ferrocene (C10H10Fe) (space group P2_1/c), pressurized to 1 GPa by mBEEF (remark: doubtful) → mean electron mass 4.31 electron masses
Al3Sr3Si2SbO14 (space group P321), +0.75% (0001) biaxial strain by PBEsol → energy relative to the unstrained cell 0.629 meV/atom, mean in-plane stress, positive in tension 1.260 GPa
NiPt2Co2 (space group Imm2) by PBEsol → lattice constant a 2.633 Å, lattice constant b 3.561 Å, lattice constant c 13.31 Å, density 15.08 g/cm³, mean distance to the nearest neighbour 2.456 Å, shortest distance from Ni to its first shell of neighbours 2.366 Å
Sr2MnReO6 (space group Fm-3m), at 16 GPa by r2SCAN (remark: doubtful) → volume 11 Å³ per atom
Co2FeSi (space group P4/mmm) by r2SCAN → density of states within about 0.2 eV of the Fermi level 0.267 states/eV per atom, mean Fermi velocity 5.529 10⁵ m/s, spin polarisation near the Fermi level 19.04 %, largest spin moment on one atom 3.059 μB [measured: Co2FeSi (L2_1 full Heusler, Fm-3m): ordered moment = 2.6 μB (for Fe, 300 K, XMCD at L2)]
VNbNa2S4 (space group P-6m2) by PBEsol → hole mass (harmonic mean over directions) 0.874 m_e, shear modulus (Hill average) 53.42 GPa, Young's modulus (Hill average) 131.7 GPa, elastic constant C11 170.2 GPa, elastic constant C12 50.11 GPa
ZrNa2SeO6 (space group R-3), +1% (0001) biaxial strain by MS1 → energy relative to the unstrained cell 0.641 meV/atom, mean in-plane stress, positive in tension 2.736 GPa
ordered In0.5Ga0.5As0.25Sb0.75 (space group P3m1) by PET-OMat-S (machine-learned potential) → elastic constant C44 16.87 GPa, Poisson's ratio (Hill average) 0.292, Vickers hardness (empirical estimate) 2.949 GPa, longitudinal speed of sound in a polycrystal 3.548 km/s, transverse speed of sound in a polycrystal 1.922 km/s, elastic Debye temperature 201.6 K
SnLu3C (space group Pm-3m) by LAK → density of states within about 0.2 eV of the Fermi level 0.385 states/eV per atom
CoSr3N3 (space group Cmcm) by N12 → volume 17 Å³ per atom
NiPtFe4 (space group P6/mmm) by PBEsol+SOC → net moment 1.4 μB per atom
Li2Ba2SbBi (space group P-6m2), +4.5% shear strain between [0001] and [11-20] by HSEsol → calculated band gap 1.1 eV